Q: What does r2SCAN meta-GGA give for BaMnF<sub>4</sub> (space group Cmc2<sub>1</sub>, #36) (non-spin-polarized)?
A: The a-axis lattice constant is 4.101 angstrom, the b is 14.32 angstrom, the lattice constant c is 5.790 angstrom, the volumetric mass density is 5.241 g/cm^3 and the mean nearest-neighbour (NN) spacing is 2.079 angstrom.
In the lab, BaMnF4 (Cmc21) shows a = 4.237, b = 15.17, c = 6.021 Å (296 K, diffraction, on the paper's own axes). In the lab, BaMnF4 (orthorhombic, Cmc21) shows a density of 4.72 g/cm³ (direct measurement).

Task: estimate the r2SCAN meta-GGA result for NbTi5C2N2 (space group C2) (+1% biaxial strain in the (001) plane).
Answer: a-axis lattice constant 9.197 angstrom, b 5.343 angstrom, lattice constant c 5.752 angstrom, volumetric mass density 5.351 g/cm^3, mean nearest-neighbour (NN) spacing 2.109 angstrom and minimum first-shell coordination distance d<sub>min</sub> of N 2.097 angstrom

Task: estimate the DFT (PBE) result for HfSiO4 (space group Ima2) (+0.5% uniaxial strain along [100]).
Answer: a-axis lattice constant 5.616 angstrom, b 10.05 angstrom, lattice constant c 10.85 angstrom, volumetric mass density 2.936 g/cm^3, mean nearest-neighbour (NN) spacing 1.730 angstrom and minimum first-shell coordination distance d<sub>min</sub> of Hf 1.918 angstrom
Measurements on unstrained HfSiO4 (hafnon, zircon type, I41/amd) find a density of 7 g/cm³.

Task: estimate the DFT-LDA result for ordered Ta<sub>0.8</sub>Nb<sub>0.2</sub>C (space group R-3m, #166) (+1% (0001) biaxial strain).
Answer: a-axis lattice constant 3.161 angstrom, lattice constant c 38.04 angstrom, volumetric mass density 13.27 g/cm^3, mean nearest-neighbour (NN) spacing 2.219 angstrom, minimum first-shell coordination distance d<sub>min</sub> of C 2.212 angstrom and longest C–neighbour distance in the first coordination sphere 2.230 angstrom